Simulation summary

compound, symmetry, case, method, remark, result, measured
(110) InTeS surface, Cmcm, 11.3 Å thick, r2SCAN, doubtful: it includes the strain energy of another functional's geometry, specific surface energy 0.50 J m-2, -
Y2FeNiGe4, Amm2, "(010) surface, 8.2 Å film", r2SCAN, -, mean nearest-neighbour distance 2.463 angstrom; height difference between the highest and lowest nuclei in the film 7.096 angstrom; smallest interatomic separation 2.253 angstrom, -
gamma-VH2, Fm-3m, "Vac_H^{0}, 24-atom supercell, V-rich conditions", SevenNet-l3i5 (machine-learned potential), -, formation energy E_f 0.32 eV, -
Ta5W3, Im-3m, -, r2SCAN, -, density of states within about 0.4 eV of the Fermi energy 0.898 states/eV per atom, -
Al2PAs, Pmn21, "(100) surface, 5.9 Å film", HSE06, -, specific surface energy 0.86 J m-2, -
KCuSe, P63/mmc, "K_i^{0}, cell size N_atoms = 24", HSE06, -, theoretical largest energy gap near the Fermi level 1.131 eV; theoretical occupied-unoccupied gap 0.000 eV, -
(100) K2CuVSe4 surface, Fddd, 6.9 Å thick, r2SCAN, "doubtful: the run may have ended in a false, metastable or unconverged electronic or spin state", work function φ 4.06 eV, -
RbAgF2, R-3m, -, PET-MAD-S 1.6 (machine-learned potential), -, lowest zone-center optical phonon frequency (negative if imaginary) 75.08 1/cm, -
GaTaO4, Cmmm, "S_O (next to 1 Ga and 2 Ta), 1 out of 16", DD-r2SCANH, -, theoretical largest energy gap near the Fermi level 3.790 eV; theoretical occupied-unoccupied gap 3.790 eV, "undoped GaTaO4 (P2/c): band gap = 4.61 eV (powder, diffuse reflectance)"
AgC4NH3I, P-1, "V_I^{0}, cell size N_atoms = 60", rVV10, -, total spin moment per cell 1 μ_B; maximum local spin moment 0.038 μ_B, -
In5AlAs2Sb4, Pmm2, "V_In^{0} (site 1 of 5), vs. pure elements, 24 atoms/cell", r2SCAN, doubtful: it includes the strain energy of another functional's geometry, formation energy E_f 0.15 eV, -
ordered Cd0.8Hg0.2S0.6Se0.4, Cm, "Zn_Cd (next to 4 Se), 1 out of 12", r2SCAN, -, ΔE_sub -0.21 eV, -
(110) Zr2AgIn surface, P4/mmm, 6.6 Å thick, r2SCAN+rVV10, -, density of states within about 0.2 eV of the Fermi energy 0.891 states/eV per atom, -
Mg2LaPt, Cmcm, -, r2SCAN, -, E_form -0.75 eV/atom, -
Zr3TaSi2, Fmm2, "(110) surface, 11.3 Å film", r2SCAN, -, mean nearest-neighbour distance 2.697 angstrom; height difference between the highest and lowest nuclei in the film 10.12 angstrom; smallest interatomic separation 2.575 angstrom, -
(010) EuIrSn2 surface, Cmcm, 5.5 Å thick, r2SCAN, -, magnetic moment per atom 1.73 μ_B/atom, -